{"formula": "Nb2W2S5Se3", "sg": "P3m1", "xc": "DFT (PBE)", "remark": "doubtful", "density of states within about 0.4 eV of the Fermi level [states/eV per atom]": 0.373}
{"formula": "Al3B5N8", "sg": "Amm2", "xc": "MACE-MPA-0+D3(BJ) (machine-learned potential)", "remark": "without LO-TO splitting", "highest zone-center phonon frequency [cm⁻¹]": 1230}
{"formula": "B6N5Sb", "sg": "R32", "xc": "TPSS", "calculated band gap [eV]": 0.83}
{"formula": "Sr2RuO2S2", "sg": "Imm2", "case": "+2% biaxial strain in the (001) plane", "xc": "DFT (PBEsol)", "volume [Å³ per atom]": 18.3}
{"formula": "Ni3Sn", "sg": "Fm-3m", "xc": "PW91", "density of states within about 0.2 eV of the Fermi level [states/eV per atom]": 0.708, "mean Fermi velocity [10⁵ m/s]": 4.678}
{"formula": "ZrSi5N8", "sg": "F-43m", "xc": "HSE06 hybrid DFT", "calculated band gap [eV]": 4.49}
{"formula": "SrAl2SnO6", "sg": "P-3m1", "xc": "DFT (PBE)", "formation energy [eV per atom]": -2.35}
{"formula": "Pb2ZrGeN4", "sg": "Cm", "xc": "GLLB-SC", "calculated band gap [eV]": 3.19}
{"formula": "HfZrGe2O8", "sg": "I-4", "xc": "DFT (PBE)", "lattice constant a [Å]": 4.912, "lattice constant c [Å]": 10.65, "density [g/cm³]": 7.021, "mean distance to the nearest neighbour [Å]": 1.862, "shortest distance from Ge to its first shell of neighbours [Å]": 1.804, "longest distance from Ge to its first shell of neighbours [Å]": 1.806}
{"formula": "HfSnS4", "sg": "P-3m1", "case": "at 1 GPa", "xc": "LDA+SOC", "calculated band gap [eV]": 0.57}
{"formula": "BaSrZr2O6", "sg": "Amm2", "case": "+2.4% biaxial strain in the (100) plane, other dimensions held", "xc": "HSE06@PBE", "calculated band gap [eV]": 5.12}
{"formula": "Mg4HfZrO8", "sg": "C2/m", "xc": "DFT (PBEsol)", "formation energy [eV per atom]": -3.09}
{"formula": "RbNdTe2", "sg": "R-3m", "xc": "DFT (PBEsol)", "density of states within about 0.2 eV of the Fermi level [states/eV per atom]": 1.678, "mean Fermi velocity [10⁵ m/s]": 0.532, "spin polarisation near the Fermi level [%]": 99.73, "largest spin moment on one atom [μB]": 2.987}
{"formula": "Pt3Cd3In2", "sg": "Pmm2", "xc": "DFT-LDA", "density of states within about 0.2 eV of the Fermi level [states/eV per atom]": 0.353}
{"formula": "TaNb3C4", "sg": "Pmmm", "case": "+1.5% uniaxial strain along [001]", "xc": "r2SCAN meta-GGA", "volume [Å³ per atom]": 11.3}
{"formula": "cubic SrTiO3", "sg": "Pm-3m", "case": "started as Pm-3m", "xc": "DFT (PBE)", "volume [Å³ per atom]": 12.2, "lab value": "volume = 11.85 Å³/atom (diffraction)"}
{"formula": "CdZnSnGeO6", "sg": "R3", "case": "+3.6% shear strain between [0001] and [1-100]", "xc": "HSE06@PBE", "remark": "doubtful: differences from other cells or methods may come from unequal k-meshes, smearings or other settings", "calculated band gap [eV]": 3.18}
{"formula": "Ge2Sc2Te5", "sg": "P-3m1", "case": "+2.4% biaxial strain in the (0001) plane", "xc": "rVV10", "energy relative to the unstrained cell [meV/atom]": 8.153, "mean in-plane stress, positive in tension [GPa]": 1.772}
{"formula": "VSeTe", "case": "sheet, +2% uniaxial strain along a shortest lattice vector", "xc": "r2SCAN+rVV10", "electron affinity [eV]": 5.12}
{"formula": "Na2MnGeS4", "sg": "I-42m", "case": "-1.2% biaxial strain in the (110) plane", "xc": "DFT (PBEsol)", "net magnetic moment [μB per atom]": 0.00}
{"formula": "HfAg3", "sg": "P63/mmc", "xc": "r2SCAN meta-GGA", "density of states within about 0.4 eV of the Fermi level [states/eV per atom]": 0.866}
{"formula": "anti-NiAs-type NbN", "xc": "MACE-MPA-0 (machine-learned potential)", "volume [Å³ per atom]": 10.9, "lab value": "volume = 10.55 Å³/atom (diffraction)"}
{"formula": "PdCo5", "sg": "P-6m2", "xc": "r2SCAN meta-GGA", "density of states within about 0.2 eV of the Fermi level [states/eV per atom]": 0.837, "spin polarisation near the Fermi level [%]": -67.71, "largest spin moment on one atom [μB]": 1.931}
{"formula": "SiO2", "sg": "P6222", "case": "+1.5% biaxial strain in the (10-10) plane", "xc": "non-SCC DFTB (tight binding)", "volume [Å³ per atom]": 13.2, "lab value": "unstrained SiO2 (P6222): volume = 13.23 Å³/atom (diffraction)"}
{"formula": "InAlSb2", "sg": "Cm", "case": "+1.5% biaxial strain in the (010) plane, other dimensions held", "xc": "DFT (PBEsol)", "remark": "doubtful: the gap is so narrow that the bands may be inverted", "mean electron effective mass [electron masses]": 0.03}
{"formula": "TiHfCN", "sg": "P4/mmm", "case": "+2.25% biaxial strain in the (001) plane, other dimensions held", "xc": "DFT (PBE)", "mean distance to the nearest neighbour [Å]": 2.246, "shortest distance from Ti to its first shell of neighbours [Å]": 2.246, "longest distance from Ti to its first shell of neighbours [Å]": 2.268}
{"formula": "AlYO3", "sg": "P3m1", "xc": "TPSS", "calculated band gap [eV]": 3.17}
{"formula": "Pb2PTaO6", "sg": "Amm2", "xc": "DFT (PBEsol)", "mean distance to the nearest neighbour [Å]": 1.925, "lattice constant a [Å]": 8.117, "lattice constant b [Å]": 5.795, "mean distance from the P site to its 6 nearest neighbours [Å]": 2.092}
{"formula": "GaAlN2", "sg": "P3m1", "xc": "DFT-LDA", "volume [Å³ per atom]": 10.9}
{"formula": "2H-InAs", "xc": "HSE06 hybrid DFT", "calculated band gap [eV]": 0.48, "lab value": "InAs (wurtzite, P63mc): band gap = 0.48 eV (nanostructure, 10 K, polarized photocurrent spectroscopy)"}
{"formula": "In2CS", "sg": "P3m1", "xc": "DFT (PBE)", "formation energy [eV per atom]": 0.23}
{"formula": "LiVF4", "sg": "I41/a", "case": "no spin", "xc": "revPBE", "remark": "doubtful: it relaxed to a cell whose proportions differ from the given one's by over 8%", "volume [Å³ per atom]": 11.6}